First-principles data

formula & space group & system & experiment & theory & remark & result \\
\hline
ordered SnS$_{1.5}$Se$_{0.5}$ & P3m1 & - & - & HSE06@PBE & - & calculated largest spacing between adjacent energy levels near the Fermi level 1.245 eV; calculated highest occupied to lowest unoccupied eigenvalue gap 1.245 eV \\
BiSSbTe$_{2}$ & - & arsenic-for-tellurium substitution (next to 3 Sb) in a sheet, 25% As doping & - & DFT-LDA & - & calculated largest spacing between adjacent energy levels near the Fermi level 0.672 eV; calculated highest occupied to lowest unoccupied eigenvalue gap 0.000 eV \\
ordered Ge$_{1.5}$Si$_{1.5}$N$_{4}$ & Imm2 & - & - & HSEsol & - & calculated largest spacing between adjacent energy levels near the Fermi level 3.250 eV; calculated highest occupied to lowest unoccupied eigenvalue gap 3.250 eV \\
willemite-II silicon nitride & - & - & Si3N4 (amorphous): band gap 5.0 eV (stoichiometric) & PBE0+D4 & - & calculated largest spacing between adjacent energy levels near the Fermi level 6.278 eV; calculated highest occupied to lowest unoccupied eigenvalue gap 6.278 eV \\
MgSn$_{3}$O$_{4}$ (magnesium tin oxide) & Pmm2 & neutral magnesium-on-tin antisite (site 2 of 2), supercell of 32 atoms & - & r2SCAN+D3(BJ) & - & calculated largest spacing between adjacent energy levels near the Fermi level 0.977 eV; calculated highest occupied to lowest unoccupied eigenvalue gap 0.977 eV \\
ordered Mg$_{0.5}$CdZn$_{0.5}$SO & Amm2 & phosphorus-for-sulfur substitution (next to 2 Zn), 1 of 8 replaced & - & DFT (PBE) & - & calculated largest spacing between adjacent energy levels near the Fermi level 0.673 eV; calculated highest occupied to lowest unoccupied eigenvalue gap 0.000 eV \\
HfSnS$_{4}$ (hafnium tin sulfide) & Imma & gallium-for-tin substitution, 1 of 4 replaced & - & DFT (PBEsol) & - & calculated largest spacing between adjacent energy levels near the Fermi level 0.322 eV; calculated highest occupied to lowest unoccupied eigenvalue gap 0.000 eV \\
GaAl$_{2}$As$_{3}$ (gallium aluminum arsenide) & P3m1 & neutral arsenic vacancy (next to 3 Al and 1 Ga), biaxial ε$_{∥}$ = +1% in (0001) ({111} in cubic indices), 54 atoms/cell & - & HSE06 hybrid DFT & doubtful & calculated largest spacing between adjacent energy levels near the Fermi level 0.973 eV; net magnetic moment of the simulation cell (spin only) 1 Bohr magnetons \\
2H-tungsten diselenide & - & neutral hydrogen at an interstitial site, supercell of 24 atoms & undoped WSe2 (P63/mmc): band gap 1.2 eV (indirect) & GFN1-xTB (tight binding) & - & calculated largest spacing between adjacent energy levels near the Fermi level 0.790 eV; calculated highest occupied to lowest unoccupied eigenvalue gap 0.000 eV \\
ordered W$_{0.25}$Mo$_{0.75}$Se$_{2}$ & P$\bar{6}$m2 & neutral tungsten-on-molybdenum antisite (site 1 of 2), supercell of 48 atoms & - & GFN1-xTB (tight binding) & doubtful: it relaxed to a cell whose proportions differ from the given one's by over 8% & calculated largest spacing between adjacent energy levels near the Fermi level 0.964 eV; calculated highest occupied to lowest unoccupied eigenvalue gap 0.964 eV \\
corundum-type indium oxide & - & - & band gap 3.0 eV (corundum type, approximate) & DFT (PBEsol) & - & calculated largest spacing between adjacent energy levels near the Fermi level 1.114 eV; calculated highest occupied to lowest unoccupied eigenvalue gap 1.114 eV \\
GeSiO4 & Cmmm & neutral Ge vacancy, under +2% of biaxial strain in the (001) plane ({001} on the underlying tetragonal axes), 24-atom cell & - & PBEsol+D3 & doubtful: the moment doesn't fit the electron count, so bands are partly filled on this k-mesh & calculated largest spacing between adjacent energy levels near the Fermi level 2.720 eV; calculated highest occupied to lowest unoccupied eigenvalue gap 0.000 eV \\
Al3AsSb2 & P3m1 & - & - & DFT (PBE) & - & calculated largest spacing between adjacent energy levels near the Fermi level 0.309 eV; calculated highest occupied to lowest unoccupied eigenvalue gap 0.309 eV \\
WMoSe4 & P-6m2 & As substituting for Se (next to 3 Mo), 1 in 16 & Mo0.5W0.5Se2 (monolayer, P63/mmc): optical gap 1.57 eV (monolayer, 300 K, photoluminescence) & DFT (PBE) & - & calculated largest spacing between adjacent energy levels near the Fermi level 0.767 eV; calculated highest occupied to lowest unoccupied eigenvalue gap 0.000 eV \\
Li$_{2}$NO$_{2}$P & Cmc2$_{1}$ & - & - & PBE+D3 & - & calculated largest spacing between adjacent energy levels near the Fermi level 5.935 eV; calculated highest occupied to lowest unoccupied eigenvalue gap 5.935 eV \\
ordered In$_{0.4}$Al$_{0.6}$P & Cm & neutral phosphorus vacancy (site 1 of 3), supercell of 30 atoms & - & DFT (PBEsol) & doubtful: the moment doesn't fit the electron count, so bands are partly filled on this k-mesh & calculated largest spacing between adjacent energy levels near the Fermi level 0.416 eV; calculated highest occupied to lowest unoccupied eigenvalue gap 0.000 eV \\
yttrium niobate & P2/c & zirconium-for-yttrium substitution, 1 of 4 replaced & undoped YNbO4 (C2/c): optical gap 4.3 eV (luminescence excitation spectrum) & PBE0 & - & calculated largest spacing between adjacent energy levels near the Fermi level 3.296 eV; calculated highest occupied to lowest unoccupied eigenvalue gap 2.013 eV; net magnetic moment of the simulation cell (spin only) 1 Bohr magnetons; maximum local spin moment 0.822 Bohr magnetons \\
Ge$_{7}$Si$_{4}$Sn & P3m1 & neutral silicon-on-germanium antisite (site 4 of 7), supercell of 48 atoms & - & PBE0 & - & calculated largest spacing between adjacent energy levels near the Fermi level 0.895 eV; calculated highest occupied to lowest unoccupied eigenvalue gap 0.895 eV \\
ordered K$_{0.5}$Li$_{0.5}$NbO$_{3}$ & C2 & zirconium-for-niobium substitution (site 1 of 2), 1 of 6 replaced & - & DFT (PBEsol) & - & calculated largest spacing between adjacent energy levels near the Fermi level 2.799 eV; calculated highest occupied to lowest unoccupied eigenvalue gap 0.759 eV \\
α-BiB3O6 & C2 & neutral O vacancy (site 2 of 3), 30-atom cell & undoped BiB3O6 (C2): band gap 4.55 eV (single crystal) & HSE06@PBE & - & calculated largest spacing between adjacent energy levels near the Fermi level 3.929 eV; calculated highest occupied to lowest unoccupied eigenvalue gap 3.929 eV \\
Zn2STe & R3m & neutral S interstitial, 28-atom cell & undoped ZnS0.5Te0.5 (alloy): band gap 2.36 eV & HSE06@PBE & - & calculated largest spacing between adjacent energy levels near the Fermi level 1.504 eV; calculated highest occupied to lowest unoccupied eigenvalue gap 1.504 eV \\
AlB$_{2}$P$_{3}$ & P3m1 & zinc-for-boron substitution (site 1 of 2), 1 of 8 replaced & - & PW91 & - & calculated largest spacing between adjacent energy levels near the Fermi level 0.481 eV; calculated highest occupied to lowest unoccupied eigenvalue gap 0.000 eV \\
B$_{2}$InN$_{3}$ & Cmc2$_{1}$ & beryllium-for-boron substitution (site 2 of 2), 1 of 16 replaced & - & DFT (PBEsol) & - & calculated largest spacing between adjacent energy levels near the Fermi level 1.013 eV; calculated highest occupied to lowest unoccupied eigenvalue gap 0.000 eV \\
titanium dioxide & Imma & (100) biaxial strain, ε$_{∥}$ = +3% & unstrained TiO2 (phase not stated): band gap 3.0 eV (bulk) & PBE0+D3(BJ) & - & calculated largest spacing between adjacent energy levels near the Fermi level 4.492 eV; calculated highest occupied to lowest unoccupied eigenvalue gap 4.492 eV \\